Simulation summary

[PBE] KBBF (KBe2BO3F2) [R32, no. 155], (0001) in-plane biaxial strain of -1.5%: lattice constant a = 4.392 Å, lattice constant c = 19.81 Å, density = 2.318 g/cm³, mean distance to the nearest neighbour = 1.607 Å, shortest distance from Be to its first shell of neighbours = 1.549 Å, longest distance from Be to its first shell of neighbours = 1.626 Å [experiment: unstrained KBe2BO3F2 (R32): a = 4.427, c = 18.744 Å, density 2.41 g/cm³ (single crystal)]
[PET-OMAD-S+D3(BJ) (machine-learned potential)] As3Sb [Pm, no. 6]: volume = 21.9 Å³ per atom
[HSE06@PBE] ordered In0.625Ga0.375P [C2, no. 5]: calculated smallest direct gap = 0.923 eV
[r2SCAN] Zn2Pd3 [Fmmm, no. 69]: density of states within about 0.4 eV of the Fermi level = 0.281 states/eV per atom
[PBEsol] Mg2TlAlCl8 [Cmmm], at 0.5 GPa: calculated band gap = 1.84 eV
[PBE] VTaO4 [P21]: volume = 10.5 Å³ per atom
[revTPSS] Sc3GaO6 [R3, no. 146], (11-20) in-plane biaxial strain of +1.5% (remark: doubtful): mean electron effective mass = 1.70 electron masses
[r2SCAN] Zn2Al5 [C2/m], -1.5% biaxial strain in the (001) plane (remark: doubtful): energy relative to the unstrained cell = 2.424 meV/atom
[PBEsol] ordered Hg0.2Zn0.8S [R3m, no. 160] (remark: without LO-TO splitting): highest zone-center phonon frequency = 339 cm⁻¹
[MACE-MPA-0 (machine-learned potential)] Cd4SnSiO8 [F-43m] (remark: without LO-TO splitting): highest zone-center phonon frequency = 710 cm⁻¹
[MACE-MPA-0+D3(BJ) (machine-learned potential)] ZnSnPAs [I2_12_12_1, no. 24]: shear modulus (Hill average) = 29.17 GPa, Young's modulus (Hill average) = 77.38 GPa, Poisson's ratio (Hill average) = 0.326, longitudinal speed of sound in a polycrystal = 4.733 km/s, transverse speed of sound in a polycrystal = 2.404 km/s, elastic Debye temperature = 278.7 K
[PBEsol] FeRhPd2 [Fm-3m, no. 225]: volume = 14.0 Å³ per atom
[PBEsol] Au6CdZrSe6 [R3]: formation energy = -0.24 eV per atom
[PBEsol] K2WAgBr6 [Fm-3m, no. 225]: lattice constant a = 10.57 Å, density = 4.778 g/cm³, mean distance to the nearest neighbour = 2.801 Å
[PBEsol] PbSnS2 [R-3m, no. 166]: volume = 25.6 Å³ per atom
[PBEsol] Ti2NbN3 [Pmmm, no. 47], applied [001]–[010] shear of +0.75%: density of states within about 0.4 eV of the Fermi level = 0.424 states/eV per atom, energy relative to the unstrained cell = 0.251 meV/atom, shear stress = 1.087 GPa
[PBEsol] CdHgCo4O8 [F-43m, no. 216]: mean electron effective mass = 0.75 electron masses
[HSE06@PBE] SrSe [Fm-3m, no. 225], applied [001]–[110] shear of +1.2%: calculated smallest direct gap = 3.627 eV [experiment: unstrained SrSe (NaCl structure, Fm-3m): smallest direct gap 4.47 eV (2 K, at X)]
[LDA] cubic CsPbBr3 [Pm-3m, no. 221]: calculated band gap = 1.29 eV
[PET-OMat-S (machine-learned potential)] Bi3GaBr3 [Pm-3m, no. 221]: shear modulus (Hill average) = 6.35 GPa, Young's modulus (Hill average) = 17.98 GPa, elastic constant C11 = 69.03 GPa, elastic constant C12 = 19.34 GPa, elastic constant C44 = 1.24 GPa, Poisson's ratio (Hill average) = 0.416
[r2SCAN] LiGaMo2O8 [P-1, no. 2], (010) in-plane biaxial strain of -1.2% (remark: doubtful: two programs disagree under PBEsol): lattice constant b = 7.151 Å, lattice constant c = 7.195 Å, strain normal to the (010) plane = 1.071 % [experiment: LiGaMo2O8 (P-1): a = 6.723, b = 7.098, c = 7.258 Å (single crystal, 293 K, single-crystal diffraction, on the paper's own axes)]
[PBE] Na2TiMoO6 [P4/mmm, no. 123]: elastic constant C44 = 68.94 GPa
[LDA (VWN)] TaNb3N4 [C2], C2 order with 44% unlike pairs (remark: doubtful: it includes the strain energy of another functional's geometry): energy relative to the C2 order with 50% unlike pairs = -0.721 meV/atom
[MACE-MPA-0 (machine-learned potential)] Mg4As2S [P4/mmm, no. 123] (remark: without LO-TO splitting): highest zone-center phonon frequency = 284 cm⁻¹